Simulation summary

| Crystal | Symmetry | Method | Calculated Eg^dir [eV] | observed |
|---|---|---|---|---|
| AlGa3O6 | R3 | GW (G0W0@PBE) | 5.602 | Al0.5Ga1.5O3 (alloy, monoclinic beta, C2/m): band gap = 5.15 eV (film, XPS energy loss onset) |